intermetallic PtAl3 (P-3m1) by hybrid DFT (HSE06) → average DOS within approximately ±0.2 eV of the Fermi level 0.311 states/eV per atom, average band velocity magnitude at EF 7.223 10⁵ m/s
Cs4AuBr3 (Cmmm) by DFT (PBEsol) → mh* (harmonic average over directions) 1.699 m_0, Voigt–Reuss–Hill shear modulus 5.43 GPa, isotropic Young's modulus in the Voigt–Reuss–Hill (VRH) scheme 14.12 GPa, ν (Hill average) 0.301, isotropic aggregate VP 2.096 km s⁻¹
HfRu2Sb (hafnium ruthenium antimonide) (P4/mmm) by PET-MAD-S 1.6 (machine-learned potential) → volume per atom 16.6 Å³/atom
scheelite ScVO4 by DFT (r2SCAN) → volume per atom 10.4 Å³/atom; vs observed: ScVO4 (I41/amd): volume 11.72 Å³/atom (diffraction)